According to HSE06 hybrid DFT, monoclinic RbLaW2O8 (rubidium lanthanum tungstate) [No. 12] has a calculated E_gap of 5.3 eV.
According to r²SCAN+rVV10, an orthorhombic CaSbO2Cl(010) slab [No. 63] has an ionization potential of 6.0 eV.
At the HSE06 hybrid DFT level, hexagonal ScTlS2 [No. 194] shows a calculated minimum direct energy gap of 2.65 eV and a calculated fundamental gap including spin–orbit effects of 1.24 eV. Experimentally, it has a band gap of 1.51 eV (optical).
According to r2SCAN meta-GGA, rhombohedral Al3YGe3 [No. 148] has an E_form of -0.4 eV/atom.
According to a fit to the RPA's screening (on r²SCAN's bands), AlGeSe3 [P-31m] has a screening parameter of 1.21 Å⁻¹.
At the r2SCAN meta-GGA level, La2ZnPdO6 [P21/c] shows a B_0 of 160 GPa.
At the r²SCAN, with a whole hole level, monoclinic copper monoxide shows a X-ray absorption cross section at the first maximum of the oxygen K edge in the full-core-hole approximation of 0.892 Mb, an O K-edge first-peak energy with a full core hole of 529.97 eV, a first inflection point of the O K-edge with a full core hole of 529.5 eV and a photon energy of the most intense O 1s NEXAFS resonance with a full core hole of 534.0 eV.
According to r2SCAN meta-GGA, the (100) surface of TlFe2Cl6 [C2/c] has an E_surf of 0.1 J m-2.
At the r²SCANh level, tetragonal CdSrSi2P4 [No. 82] shows a net spin moment of 0.0 μB per atom.
According to r2SCAN meta-GGA, orthorhombic Cu5Mn3 [No. 65] has a modulus of elasticity in shear of 58 GPa and a tensile modulus of 151 GPa.
According to r²SCAN+rVV10, at 300 K with vibrations, Ca4Bi3 [I-43d] has a r2SCAN volume at 300 K including vibrational effects of 32.06 Å^3/atom.
At the derived from AMSET without the carriers' screening of phonons (r²SCAN's bands fitted to HSE06's, with spin-orbit coupling), and from the phonons' Boltzmann equation (r²SCAN+rVV10) level, orthorhombic In4Se3 (tetraindium triselenide) [No. 58] shows a peak n-type ZT at 600 K with the lattice thermal conductivity scaled from 300 K of 0.588.